BeWN2 (P63mc, No. 186) was studied in r²SCAN, where its volume equals 9 Å³/atom. Within PBE, YPd6In (P4/mmm, No. 123) is found to have a volume of 17 Å³/atom. Within r2SCAN+U, Mn3CrO6 (Ia-3, No. 206) is found to have a volume of 10 Å³/atom. NaMn2InS4 (P-3m1, No. 164) was studied in r²SCAN, where its volume equals 21 Å³/atom. Within r²SCAN, BaGaGe5 (Cm, No. 8) is found to have a volume of 25 Å³/atom. Within r2SCAN+U, PbMn19O20 (I-4, No. 82) is found to have a volume of 14 Å³/atom. Within r2SCAN+rVV10, Ba2CdPb (Fm-3m, No. 225) is found to have a volume of 38 Å³/atom. Within r2SCAN+rVV10, NiIn2Se4 (P-3m1, No. 164) is found to have a volume of 25 Å³/atom. Within r²SCAN, Mn6FeIr3 (Cmmm, No. 65) is found to have a volume of 14 Å³/atom. Within PBE, RbKIBr (R3m, No. 160) is found to have a volume of 45 Å³/atom. Na4Al3I13 (P-43m, No. 215) was studied in PBE, where its volume equals 97 Å³/atom. Sn2OF2 (C2/m, No. 12) was studied in r2SCAN+rVV10, where its volume equals 18 Å³/atom. Experimentally, it has a volume of 18.87 Å³/atom (diffraction). Within r2SCAN+rVV10, Tl2Ba3O5Br (P4/mmm) is found to have a volume of 22 Å³/atom. Within r²SCAN, ordered Ga0.8Al0.2As (I-4, No. 82) is found to have a volume of 23 Å³/atom. Within r²SCAN, AgBe2C (P-3m1, No. 164) is found to have a volume of 10 Å³/atom. Within PBE, AgCuF8 (C2/m) is found to have a volume of 15 Å³/atom. Within r²SCAN, TiFeCoSi (P4/nmm, No. 129) is found to have a volume of 11 Å³/atom. Li2LuScO4 (P21/m) was studied in r²SCAN, where its volume equals 11 Å³/atom. BaCaGe (Pnma, No. 62) was studied in r2SCAN+rVV10, where its volume equals 33 Å³/atom. Within r²SCAN, Ti3PdPt2Sn3 (Imm2) is found to have a volume of 20 Å³/atom. Within r2SCAN+rVV10, Zn2AlSbTe2 (Imm2, No. 44) is found to have a volume of 28 Å³/atom. Mn2GeIrO6 (R3, No. 146) was studied in r2SCAN+U, where its volume equals 11 Å³/atom. Within r²SCAN, CuNi2O2(BO3) (P2/m) is found to have a volume of 9 Å³/atom. Hf3TiO8 (Fmm2) was studied in r2SCANh, where its volume equals 11 Å³/atom.